Simulation summary

compound; symmetry; system; theory; remark; calculated smallest direct gap [eV]; expt.
monoclinic O8PbSn3; Pm; -; PBEsol; doubtful: two programs disagree under PBEsol; 0.726; -
beta-OPb; Pbcm; -0.8% strain applied along the [001] axis; LDA; -; 2.406; unstrained OPb (P4/nmm): smallest direct gap = 2.84 eV (300 K, optical absorption)
β-Li3TaO4; C2/c; -; r2SCAN; -; 5.152; smallest direct gap = 4.85 eV (diffuse reflectance)
monoclinic C10H8N2S2; P2_1/c; -; LC-ωPBE; -; 8.873; -
orthorhombic C2N2Te3; Pnma; -; r2SCAN; -; 1.726; -
tetragonal BrClLa2O8P4; I4/mmm; -; LAK; doubtful: the gap is so narrow that the bands may be crossed or inverted; 0.656; -
GaGeSbTe4; -; two-dimensional structure; r²SCAN+rVV10; doubtful: the gap is so narrow that the bands may be crossed or inverted; 0.569; -
filled skutterudite CeRu4Sb12; -; -; PBEsol; -; 0.234; optical gap = 0.05 eV (filled skutterudite, optical)
triclinic C8H14O4; P1; +1% (010) biaxial strain, out-of-plane dimension fixed; r²SCAN0; -; 8.025; -
scheelite-type BaO4W; I4_1/a; +2% equibiaxial strain in (100); GLLB-SC; -; 7.396; -
Ba10N4SeS3; P1; -; GW (G₀W₀@r²SCAN); -; 1.103; -
orthorhombic ClISn; Pnma; uniaxially strained by +1% along [010], zero transverse strain; rev-vdW-DF2; -; 2.392; -